[PBEsol] bct Sn (space group I4/mmm): near-Fermi-level density of states (DOS, window half-width ≈ 0.2 eV) = 0.514 states/eV per atom, average Fermi velocity = 15.49 10⁵ m/s
[PBE] ZrSi2O6 (space group C222), +3% biaxial strain parallel to (010): distance from O to its farthest first-shell neighbor = 1.648 angstrom, strain component in the direction normal to (010) = -3.637 %
[HSE06] TaMoO4 (space group P-421m): theoretical band gap = 0.00 eV
[PBEsol] ZrTaTi2Si4 (space group Cmmm): distance from Ta to its farthest first-shell neighbor = 2.891 angstrom
[SevenNet-l3i5 (machine-learned potential)] HfZr2TiN4 (space group Pmm2), ordering with Pmm2 symmetry, 46% of pairs unlike: relative energy vs. the Pmm2 ordering with 62% heteroatomic pairs = -10.95 meV per atom
[rev-vdW-DF2] alpha-SnSe (space group Pnma), +1.5% uniaxial strain along [010] (remark: doubtful): hole eff. mass (directional harmonic avg.) = 0.260 m₀; vs lab value: unstrained SnSe (orthorhombic Pnma (layered, black-phosphorus-like)): hole mass = 0.2 m_e (Shubnikov-de Haas oscillations)
[PBE] PdVGeSi (space group Pm): near-Fermi-level density of states (DOS, window half-width ≈ 0.2 eV) = 0.556 states/eV per atom
[PBEsol] InGaAl2AsSb3 (space group Pm), +1% uniaxial strain parallel to [010]: ΔE vs. the undeformed cell = 0.630 meV per atom, uniaxial stress (tension positive) = 0.726 GPa
[HSE06@PBE] NaO (space group Immm), -3.6% biaxial strain in the (010) plane, other dimensions held: theoretical E_g^dir = 4.167 eV
[PBEsol] HfZrTi2S8 (space group Pm): electron band mass = 0.40 m₀
[PBE] SnO2 (space group I4/m), -0.8% uniaxial strain along [001]: cell parameter a = 10.84 angstrom, c = 3.208 angstrom, ρ = 5.311 g/cm3, average nearest-neighbor distance = 2.085 angstrom, minimum first-shell coordination distance d_min of Sn = 2.079 angstrom, distance from Sn to its farthest first-shell neighbor = 2.149 angstrom; vs lab value: unstrained SnO2 (cassiterite, P42/mnm): density = 6.95 g/cm³ (single crystal)
[PBE] B3Ta3N8 (space group Pm) (remark: doubtful): hole eff. mass (directional harmonic avg.) = 1.080 m₀
[r²SCAN+rVV10] TaMoP2Cl2 (space group P-6m2) (remark: doubtful: it includes the strain energy of another functional's geometry): formation enthalpy = -0.49 eV/atom
[r2SCAN] 19H-silicon carbide (remark: doubtful: it includes the strain energy of another functional's geometry): formation enthalpy = -0.36 eV/atom; vs lab value: SiC (phase not stated): formation enthalpy = -66.2 kJ/mol, or -0.343 eV/atom (298 K)
[WC+SOC] cubic perovskite rubidium zinc fluoride, +1.5% biaxial (111) strain at constant perpendicular cell length (remark: doubtful): hole eff. mass (directional harmonic avg.) = 1.169 m₀
[PBEsol] CaCl2-type calcium bromide: electron band mass = 0.78 m₀